At the mBJ level, LiScO2 (space group I41/amd) shows a calculated smallest direct gap of 5.287 eV.
According to HSE06, BeMg4S4Te (space group R3m) has a calculated smallest direct gap of 1.940 eV and a harmonic mean of the directional hole effective masses of 0.413 m0.
At the HSE06 level, SnCdCu2Se4 (space group I-42m) (in the Cu2ZnSnSe4 lattice) shows a calculated smallest direct gap of 0.768 eV. Measurements on unstrained SnCdCu2Se4 (tetragonal, I-42m) find a band gap of 0.96 eV.
At the SCAN+rVV10 level, Ir3CoSb4Te4 (space group R3) (+2.4% biaxial strain parallel to (0001), zero out-of-plane strain) shows a calculated smallest direct gap of 0.904 eV.
According to optB88-vdW, GaAl4As4Sb (space group Imm2) (on the lattice of InAl4As4Sb) has a calculated smallest direct gap of 0.827 eV.
At the revPBE0 level, half-Heusler CdLiSb shows a calculated smallest direct gap of 1.634 eV.
At the evGW@r2SCAN level, γ-InSe (space group R3m) (-1% uniaxial strain along [1-100]) shows a calculated smallest direct gap of 1.624 eV. Experiment gives unstrained InSe (rhombohedral, R3m) a smallest direct gap of 1.35 eV.
At the HSE06 level, CdRbAsBr3Cl3 (space group P1) shows a calculated smallest direct gap of 4.104 eV, a G_VRH of 5.23 GPa, an E_VRH of 13.91 GPa, a Poisson's ratio (Hill) of 0.330, a longitudinal wave velocity of the polycrystalline aggregate of 2.486 km s⁻¹ and a vt (polycrystal) of 1.253 km s⁻¹.
According to HSE06, 2H-YCuO2 (space group P63/mmc) (+1.6% biaxial strain in the (10-10) plane) has a calculated smallest direct gap of 4.128 eV.
According to HSE06, GeSiO4 (space group I-4) (in the SnSiO4 lattice) has a calculated smallest direct gap of 6.173 eV.
At the HSE06 level, SrPbSSe (space group R3m) (on the lattice of BaPbSSe) shows a calculated smallest direct gap of 2.299 eV.
According to HSE06, Ga2SeTe2 (space group Imm2) (+3% biaxial strain parallel to (001), zero out-of-plane strain) has a calculated smallest direct gap of 1.798 eV. In experiments on unstrained Ga2SeTe2 (defect zincblende, vacancies without long-range order, F-43m), the band gap is 1.27 eV (optical transmission and reflectance).